Computed values

| Compound | Symmetry | System | Method | Remark | Result | experiment |
|---|---|---|---|---|---|---|
| ordered ZrSnS3.5Se0.5 | P3m1 | - | r²SCAN+rVV10 | - | mean atomic volume 23 A^3/atom | - |
| Mg2HfSiO6 | R3 | - | HSE03 | - | calculated E_g (direct) 6.518 eV | - |
| Te-I | - | +1% biaxial (0001) strain at constant perpendicular cell length | PBE | without LO-TO splitting | top zone-centre optical mode 131 cm⁻¹ | unstrained Te (hexagonal (trigonal) tellurium, P3121): highest zone-centre phonon 141.1 cm⁻¹ (Raman) |
| L12 Ni3Mn | Pm-3m | - | r²SCAN | doubtful | Fermi velocity averaged over the Fermi surface 4.213 10⁵ m/s | - |